PET-OMat-S (machine-learned potential) gives the neutral point defect N_i in β-Si3N4 (silicon-rich, 28 atoms/cell) a formation energy of 6.98 eV. DFT-PBE gives the (10-10) surface plane of PtFe [#166] (thickness t = 6.3 Å) a mean nearest-neighbor separation of 2.563 Å, a z_max − z_min of the slab's atomic positions of 5.417 Å and a smallest interatomic separation of 2.474 Å. DFT-r2SCAN predicts that La substituting for Ac in Ac2ZnPb [Fm-3m] (1 in 16) has a substitution energy of -0.12 eV. SevenNet-l3i5 (machine-learned potential) predicts that the (100) surface of CoPtNi [Imm2] (5.3 Å film) has a surface energy per unit area of 2.44 J/m^2. DFT-r2SCAN gives the neutral point defect W_Ta in TaWN2 [#25] (relative to the pure elements, supercell of 32 atoms) a formation energy of 2.39 eV. DFT-PBEsol gives the point defect B_N (next to 6 Zr) in Hf2Zr2CN3 [#160] (site fraction 1/12) a density of states within about 0.4 eV of the Fermi energy of 0.275 states/eV per atom. PBE+D3(BJ) gives the point defect Bi_S (next to 1 Ta and 2 W) in ordered Ta0.5Nb0.5WS4 [#25] (dopant: Bi, 6.25%) a unit-cell parameter a of 3.215 Å, a lattice parameter b of 12.33 Å, a lattice parameter c of 5.556 Å, an average distance from the dopant site to its 3 nearest neighbors of 2.990 Å and a relative change in volume per atom of 1.619 %. optB88-vdW predicts that eta2-AlCu has a density of states within about 0.4 eV of the Fermi energy of 0.209 states/eV per atom. r2SCAN+D3(BJ) gives a 2D sheet of ZrPtS2Se2 [#6] (2 monolayers) (remark: doubtful) an IP of 5.74 eV. DFT (LDA) predicts that ordered KPbP0.5Sb0.5 [#156] has a theoretical direct band gap of 0.275 eV. DFT-PBEsol gives the (010) surface of AuCuSb [Pmm2] (6.3 Å film) a theoretical energy band gap of 0.00 eV. DFT-PBEsol gives the point defect Si_Sb (site 1 of 3) in BiSb3Se6 [#8] (site fraction 1/9) (remark: doubtful: it includes the strain energy of another functional's geometry) a substitution energy of 0.64 eV. DFT-PBE predicts that CaAl2Ge2 [P-3m1] has a volume of 21.9 Å^3/atom. Measurements on it find a volume of 21.68 Å³/atom (293 K, diffraction). SevenNet-0 (machine-learned potential) gives the point defect Cd_Al (6-fold site) in Pt2Al3 [#164] (site fraction 1/18) a substitution energy of 1.38 eV. DFT-PBEsol gives the (001) surface plane of Li2MnCoAs2 [#115] (thickness t = 6.2 Å) (remark: doubtful) a magnetization M of 0.24 μB per atom. AM05 gives VTaO4 [#119] a theoretical energy band gap of 0.00 eV. DFT (LDA) gives ordered FeS0.5Se0.5 [#99] a density of states within about 0.2 eV of the Fermi energy of 0.633 states/eV per atom and an average electron speed at the Fermi level of 2.747 10⁵ m/s. revPBE gives rocksalt NbC [#225] a density of states within about 0.4 eV of the Fermi energy of 0.374 states/eV per atom, an isotropic shear modulus μ (Hill approximation) of 193.2 GPa, an E_Hill of 476.7 GPa, an elastic stiffness constant C11 of 618.8 GPa, an elastic stiffness constant C12 of 137.4 GPa and an elastic stiffness constant C44 of 166.8 GPa. When it is measured, the shear modulus is 188 GPa (B1, 300 K), the Young's modulus is 580 GPa, the C11 is 620 GPa (rock salt, single crystal), the C12 is 200 GPa (rock salt, single crystal) and the C44 is 150 GPa (rock salt, single crystal). DFT-PBE predicts that ordered AlAs0.75P0.25 [#215] has an E_form of -0.52 eV per atom. DFT-PBEsol gives the (001) surface of Cu4TiS4 [I-42m] (10.5 Å film) a mean nearest-neighbor separation of 2.277 Å, a z_max − z_min of the slab's atomic positions of 8.001 Å and a smallest interatomic separation of 2.262 Å. DFT-PBEsol gives the (10-10) surface plane of Co2NiSi6 [#164] (thickness t = 9.8 Å) a density of states within about 0.2 eV of the Fermi energy of 0.432 states/eV per atom. DFT-r2SCAN predicts that TaFe [Pm-3m] has a magnetization M of 0.50 μB per atom. LAK gives alpha-PbF2 [#62] a theoretical energy band gap of 4.89 eV. Measurements on PbF2 (phase not stated) find a band gap of 5.8 eV (300 K). PBE+D3(BJ) predicts that a sheet of MoSSe [P-3m1] (2 layers) has an IP of 5.80 eV. MACE-MPA-0 (machine-learned potential) predicts that the neutral point defect V_Ge (site 1 of 4) in SnSi4CGe4 [#8] (relative to the pure elements, supercell of 30 atoms) has a formation energy of 0.64 eV. DFT-PBE predicts that the (010) surface plane of Ca2WN2 [#12] (thickness t = 10.3 Å) has a theoretical energy band gap of 0.00 eV. HSE06@PBE gives Al5GaN6 [#157] a theoretical direct band gap of 5.119 eV. DFT-PBE gives the (001) surface plane of KVSe2 [#15] (thickness t = 10.4 Å) a work function φ of 3.84 eV. HSE06@PBE gives a 2D sheet of 2H-WS2 [#194] (1 monolayer) a theoretical direct band gap of 2.427 eV. When WS2 (P63/mmc) is measured, the smallest direct gap is 1.97 eV (roughly, as the A exciton's energy, at an unstated temperature, by spectroscopic ellipsometry, on exfoliated multilayer flakes). DFT-PBE gives wurtzite-derived ZnSiN2 a theoretical direct band gap of 3.871 eV. DFT-PBEsol predicts that Zn substituting for Al (site 4 of 5) in WMoAl10 [P312] (1 in 30) (remark: doubtful: it includes the strain energy of another functional's geometry) has a substitution energy of 0.54 eV. DFT-HSE06 predicts that the (001) surface plane of MgO [#225] (thickness t = 10.6 Å) has a theoretical direct band gap of 4.939 eV. Measurements on bulk MgO (rocksalt, Fm-3m) find a band gap of 7.5 eV (direct).